Q: What does r²SCAN give for AlSe (space group Pnnm)?
A: The volume is 26.7 Å³/atom.

Q: What does r²SCAN give for trigonal VAuBe4 intermetallic (space group P-3m1)?
A: The volume is 10.2 Å³/atom.

Task: estimate the r2SCAN+rVV10 result for rhombohedral radium lead selenide (Ra3Pb2Se2) (space group R-3m).
Answer: volume 39.4 Å³/atom

Task: estimate the HSE result for NaOCN (space group R3m).
Answer: volume 14.5 Å³/atom
Experiment gives it a volume of 13.93 Å³/atom (diffraction).

Task: estimate the r²SCAN result for orthorhombic sodium nickel phosphide (Na2NiP2) (space group Cmcm).
Answer: volume 19.2 Å³/atom

Q: What does r2SCAN+rVV10 give for monoclinic AgSb2Se3Cl (space group C2/m)?
A: The volume is 26.6 Å³/atom.

Task: estimate the r²SCAN result for tetragonal Mg2HfTl intermetallic (space group P4/mmm).
Answer: volume 21.2 Å³/atom

Task: estimate the r²SCAN result for cubic NaPb3 intermetallic (space group Pm-3m).
Answer: volume 29.2 Å³/atom
Experimentally, it has a volume of 28.93 Å³/atom (diffraction).

Q: What does r²SCAN give for KTi2Ni3Bi3 (space group Imm2)?
A: The volume is 20.3 Å³/atom.

Task: estimate the r²SCAN result for Zr6PtCd (space group Pm-3).
Answer: volume 21.1 Å³/atom

Q: What does HSE give for triclinic Bi2TaSbO8 (space group P-1)?
A: The volume is 13.7 Å³/atom.

Task: estimate the r2SCAN+D4 result for trigonal SbSI (space group P3m1).
Answer: volume 31.3 Å³/atom
Experiment gives SbSI (Pnma) a volume of 29.73 Å³/atom (diffraction).

Q: What does GGA-PBEsol give for cubic Sr2Pt intermetallic (space group Fm-3m)?
A: The volume is 31.9 Å³/atom.

Task: estimate the r2SCAN+rVV10 result for tetragonal lithium strontium nitride (Li4SrN2) (space group I4_1/amd).
Answer: volume 13.7 Å³/atom

Task: estimate the r²SCAN result for YbMgGa4 (space group P-6m2).
Answer: volume 18.9 Å³/atom

Task: estimate the r²SCAN result for rhombohedral sodium lead oxide (Na2Pb2O3) (space group R32).
Answer: volume 18.7 Å³/atom

Q: What does r²SCAN give for LiCa2AgP2 (space group Pnma)?
A: The volume is 20.1 Å³/atom.

Q: What does r2SCAN+rVV10 give for AgBI4 (space group I-4)?
A: The volume is 34.9 Å³/atom.

Q: What does r²SCAN give for YPt2Be2C (space group I4/mmm)?
A: The volume is 14.1 Å³/atom.

Task: estimate the r2SCAN+rVV10 result for hexagonal sodium molybdenum arsenide (Na2Mo3As3) (space group P-6m2).
Answer: volume 20.8 Å³/atom

Task: estimate the LDA result for triclinic lead cadmium titanium oxide (PbCd5Ti7O20) (space group P1).
Answer: volume 10.8 Å³/atom

Q: What does r2SCAN+D4 give for orthorhombic GeAs2S (space group Pmmn)?
A: The volume is 22.8 Å³/atom.

Q: What does r2SCAN+rVV10 give for tetragonal rubidium potassium iodide (Rb2K2I) (space group P4/nmm)?
A: The volume is 68.1 Å³/atom.

Task: estimate the r²SCAN result for tetragonal bismuth aluminum oxide (BiAlO4) (space group I4_1md).
Answer: volume 11.2 Å³/atom

Task: estimate the r²SCAN result for monoclinic calcium zirconium fluoride (CaZrF6) (space group P2_1/m).
Answer: volume 12.0 Å³/atom

Q: What does GGA-PBEsol give for trigonal lithium zinc molybdenum nitride (Li2Zn2Mo3N6) (space group P3m1)?
A: The volume is 9.3 Å³/atom.

Q: What does r2SCAN+rVV10 give for Ruddlesden-Popper Ba2ZrS4?
A: The volume is 27.7 Å³/atom.

Q: What does r²SCAN give for tetragonal LiSrAuSnP (space group P4/nmm)?
A: The volume is 22.3 Å³/atom.

Task: estimate the r²SCAN result for rhombohedral zinc aluminum zirconium nitride (Zn3Al4Zr3N10) (space group R3m).
Answer: volume 11.6 Å³/atom

Task: estimate the r²SCAN result for scheelite-type RbIO4.
Answer: volume 19.1 Å³/atom
In the lab, RbIO4 (I41/a) shows a volume of 19.04 Å³/atom (diffraction).

Q: What does GGA-PBEsol give for SrCu (space group Cmcm)?
A: The volume is 27.0 Å³/atom.

Q: What does r²SCAN give for Li2MgIn (space group F-43m)?
A: The volume is 19.5 Å³/atom.